Computed values

1. Ti4S6TeSe (Pm): LDA density of electronic states g(E) within roughly 0.4 eV on either side of the Fermi level 0.309 states/eV per atom
2. HfWCSi (R3m), -1% biaxial strain in the (0001) plane: LDA calculated energy band gap 0.0 eV
3. SnSi2Ge3 (C222), +2% biaxial strain in the (001) plane: PET-OMat-S (machine-learned potential) total energy per atom referenced to zero strain 6.124 meV atom⁻¹, average in-plane stress (tensile positive) 1.993 GPa
4. NbScBa2O6 (P4/mmm, tetragonal): GGA-PBEsol calculated density 6.075 g/cc, mean nearest-neighbour distance 2.167 Å, unit-cell parameter a 4.099 Å, lattice parameter c 8.273 Å, Ba-site bond length averaged over the 4 nearest neighbours 2.802 Å
5. CdMgPI (P3m1, trigonal), +0.5% isotropic strain within the (0001) plane: PBEsol+D3(BJ) softest optical mode frequency at q = 0 (negative if unstable) 28.65 cm-1
6. Sn2W (P6222, hexagonal): PET-OMAD-S (machine-learned potential) bulk modulus K 146 GPa
7. LuTaO4 (Pmn21): GGA-PBE average electron effective mass 1.02 m0
8. CdSb-type ZnSb, -2% uniaxial strain parallel to [100]: GGA-PBEsol (remark: without LO-TO splitting) ω_max(Γ) 202 cm-1; vs expt.: unstrained ZnSb (orthorhombic, Pbca): highest zone-centre phonon = 195 cm⁻¹ (single crystal, infrared reflectivity)
9. Fe4PtNi3 (C2/m): vdW-DF-C09 density of electronic states g(E) within roughly 0.2 eV on either side of the Fermi level 0.611 states/eV per atom, electron spin polarization in an energy window around EF -38.57 %, maximum atom-resolved spin moment 2.647 μ_B
10. Ge2Si5C5 (P3m1, trigonal), P = 1 GPa: GFN1-xTB (tight binding) (remark: doubtful: it relaxed to a cell whose proportions differ from the given one's by over 8%) cell volume per atom 14 A^3/atom
11. BaNCSCl (P21/m, monoclinic), -1.5% uniaxial strain parallel to [010]: GGA-PBEsol cell volume per atom 22 A^3/atom; vs expt.: unstrained BaNCSCl (P21/m): volume = 23.32 Å³/atom (diffraction)
12. Ta2ZrC3 (C2/m, monoclinic): r²SCAN density of electronic states g(E) within roughly 0.4 eV on either side of the Fermi level 0.270 states/eV per atom, energy relative to the Immm ordering -10.73 meV atom⁻¹
13. Fe5Co2PdNi2 (P4/mmm): vdW-DF-C09 magnetic moment per atom 1.9 μB per atom
14. monoclinic BiBaO3 (C2/m, monoclinic): GGA-PBE density of electronic states g(E) within roughly 0.2 eV on either side of the Fermi level 0.040 states/eV per atom
15. AlScO3 (R32, rhombohedral), same cell size and shape as InAlO3: GGA-PBEsol (remark: doubtful) average electron effective mass 1.07 m0
16. NaCl-type TmN: GGA-PBE (remark: not the ground state) density of electronic states g(E) within roughly 0.2 eV on either side of the Fermi level 4.918 states/eV per atom, average vF 0.606 10⁵ m/s, electron spin polarization in an energy window around EF -94.39 %, maximum atom-resolved spin moment 1.713 μ_B